compound, symmetry, system, functional, remark, computed band gap E_g [eV], experiment
CuWO4 (cupric tungstate), "P2_1/c, No. 14", -, HSE06, not the ground state, 2.14, CuWO4 (P-1): band gap = 2.3 eV
AgSnBi, "R-3m, No. 166", -, LDA, -, 0.00, -
NaInSi2O6, "C2/c, No. 15", "(001) facet, 5.1 Å thin film", HSE06, -, 2.89, -
Mg2Zn3SSe4, R3m, "(11-20) surface, 8.0 Å film", HSE06, -, 3.27, -
ThOHCl, "R-3m, No. 166", "sheet, 3L", HSE06+D3(BJ), -, 5.33, -
Cd2HgS3, "P3m1, No. 156", -, WC, -, 0.21, -
MnCoGa, "I4mm, No. 107", "(100) facet, 7.4 Å thin film", HSE12, -, 0.00, -
Zr3RuO, "Cmcm, No. 63", -, HSE06, -, 0.00, -
Ag2GeS2Se, Cmc21, -, HSE06, -, 1.51, -
Tl2CrFCl3, "Immm, No. 71", -, HSE06, -, 1.52, -
pyrite-type palladium diselenide, -, "(010) facet, 15.0 Å thin film", HSE12, -, 0.00, "bulk PdSe2 (layered pentagonal, Pbca): band gap = 0.5 eV (optical transmission and reflection)"
Sr4CrFeO6, "C2/m, No. 12", -, r²SCAN, "not the ground state; doubtful: the run may have ended in a false, metastable or unconverged electronic or spin state", 0.41, -
SrCaMg2Co2Ga4, "P4/mmm, No. 123", -, HISS, -, 0.00, -
IrAuSn4, -, "(101) film, about 11 Å thick ({111} on the underlying cubic axes), with In for the outermost Sn", rMS-RPBEl, -, 0.00, -
ordered ReS1.5Se0.5, "P-1, No. 2", "sheet, 2L", HSE06+D3(BJ), -, 1.78, -
LiSrBi, "Pnma, No. 62", "(100) facet, 16.2 Å thin film", HSE06, "doubtful: the cells may differ in a second way, such as a distortion that only some of them made, so their differences needn't come from the stated change", 0.92, -
Al4N2PAs, "P3m1, No. 156", "(11-20) facet, 5.3 Å thin film", HSE06, -, 2.23, -
alpha-copper(I) gallium oxide, -, "(10-10) facet, 6.0 Å thin film", HSE06, -, 0.00, "bulk CuGaO2 (R-3m): band gap = 2.55 eV (powder, optical absorption)"
Mg2Cr2O7, "C2/m, No. 12", "(110) facet, 9.9 Å thin film", HSEsol, -, 1.78, -
SmPtSi, I41md, -, HSE12s, -, 0.00, -
Ba8Pt3Pd2, "C2/m, No. 12", "(110) facet, 15.3 Å thin film", HSE06, -, 0.00, -
BeIn2SiN4, "I-42m, No. 121", -, HSE06, -, 2.60, -
In2Ga3PAs4, Imm2, "(100) surface, 8.2 Å film", r²SCAN, -, 1.31, -
Co2Pt2NiAl, "P4mm, No. 99", "(110) facet, 5.7 Å thin film", HSE03, -, 0.00, -